First-principles data

GeCr2SiTe6 in R3 (sheared by +2.25% between the [1-100] and [11-20] axes) was studied in LDA, where its magnetic moment equals 0.60 Bohr magnetons per atom.
Hf2TiVO8 in P-42m (on the lattice of Hf2ZrTiO8) was studied in PBE, where its magnetic moment equals 0.08 Bohr magnetons per atom.
ScYTi2O6 in R32 (P = 4.5 GPa) was studied in WC, where its magnetic moment equals 0.18 Bohr magnetons per atom.
Within LDA, manganese(II) bromide (MnBr2) in P42/mnm (remark: not the ground state) is found to have a magnetic moment of 1.67 Bohr magnetons per atom.
TiVO4 in Cmmm was studied in WC, where its magnetic moment equals 0.17 Bohr magnetons per atom.
FeCoPtNi in Pmmm was studied in vdW-DF-C09, where its magnetic moment equals 1.36 Bohr magnetons per atom. Experimentally, Fe0.25Co0.25Ni0.25Pt0.25 (alloy, Fm-3m) has a saturation moment per atom of 1.456 μB (50 K, isothermal magnetization curve).
Within LDA+U, Fe2Se3O9 in P63/m (under uniaxial strain of -1.5% in the [0001] direction) (remark: not the ground state) is found to have a magnetic moment of 0.71 Bohr magnetons per atom.
Cr2Se3 in R-3 (+1.5% uniaxial strain along [0001]) was studied in HSE06, where its magnetic moment equals 0.00 Bohr magnetons per atom.
Within r²SCAN, AgInCr4Se8 in F-43m (-2.25% (111) biaxial strain) is found to have a magnetic moment of 0.86 Bohr magnetons per atom.
Within PBEsol, FeCo in Pm-3m (lattice fixed to that of FePd) is found to have a magnetic moment of 2.37 Bohr magnetons per atom. In experiments on unstrained FeCo (Pm-3m), the saturation moment per atom is 2.4 μB (nearly complete atomic order).
Within AM05, lanthanum vanadite (LaVO3) in R-3c is found to have a magnetic moment of 0.40 Bohr magnetons per atom.
Within PBE+U, CuCoMn3O6 in R-3c is found to have a magnetic moment of 1.18 Bohr magnetons per atom.
Within r²SCAN, HgCo5O6 in P3m1 (P = 8 GPa) is found to have a magnetic moment of 1.26 Bohr magnetons per atom.
Within r²SCAN, cubic perovskite barium ruthenate in Pm-3m is found to have a magnetic moment of 0.46 Bohr magnetons per atom. Experimentally, it has a saturation moment per atom of 0.16 μB (3C cubic perovskite).
NiAgCu2 in R-3m was studied in PBE, where its magnetic moment equals 0.04 Bohr magnetons per atom.
MnCo2Pd in P4mm (under uniaxial strain of +3% in the [110] direction) was studied in PBE, where its magnetic moment equals 1.86 Bohr magnetons per atom.
Within PBEsol, Co3Pd4Ni3 in Cm (uniaxial strain ∥ [100]: -2.4%, transverse dimensions constant) is found to have a magnetic moment of 0.89 Bohr magnetons per atom.
SbVSe4 in P-6m2 was studied in LDA, where its magnetic moment equals 0.14 Bohr magnetons per atom.
Within r²SCAN, FeCoNi in P3m1 (uniaxial strain ∥ [0001]: +3%, transverse dimensions constant) is found to have a magnetic moment of 1.76 Bohr magnetons per atom. In experiments on unstrained Fe0.3333Co0.3333Ni0.3333 (alloy, Fm-3m), the saturation moment per atom is 1.7 μB (5 K, SQUID magnetometry).
Within LDA, Cd2MoSiO6 in Fm-3m is found to have a magnetic moment of 0.10 Bohr magnetons per atom.
Within PBE, MnFeGe4 in I422 (+2% (100) biaxial strain) is found to have a magnetic moment of 0.44 Bohr magnetons per atom.
MnFe2Pd4Pt5 in Pmm2 was studied in LDA, where its magnetic moment equals 1.05 Bohr magnetons per atom.
tetranickel nitride (Ni4N) in Pm-3m was studied in PBE, where its magnetic moment equals 0.27 Bohr magnetons per atom.
Within LDA (VWN), α-cobalt(II) iodide (remark: not the ground state) is found to have a magnetic moment of 0.93 Bohr magnetons per atom.
La2NiSnO6 in Fm-3m (P = 10 GPa) was studied in PBEsol+U, where its magnetic moment equals 0.20 Bohr magnetons per atom.
MnCoNi6 in P4/mmm (-1% uniaxial strain along [001]) was studied in PBEsol, where its magnetic moment equals 1.09 Bohr magnetons per atom.
Within PBE+U, Pb2VO4 in P42/mbc is found to have a magnetic moment of 0.14 Bohr magnetons per atom.
Within PBE, Ni6MnO8 in R-3m (+0.5% (0001) biaxial strain) (remark: doubtful) is found to have a magnetic moment of 0.20 Bohr magnetons per atom.
MnS2 in Pa-3 was studied in r²SCAN, where its magnetic moment equals 0.33 Bohr magnetons per atom.
RuCoIr in P3m1 was studied in PW91 (remark: not the ground state), where its magnetic moment equals 0.42 Bohr magnetons per atom.
Within r²SCAN, ReCuPt4Ga2 in R-3m (remark: doubtful) is found to have a magnetic moment of 0.27 Bohr magnetons per atom.
Mg2FeB6 in C2/m was studied in PBE, where its magnetic moment equals 0.24 Bohr magnetons per atom.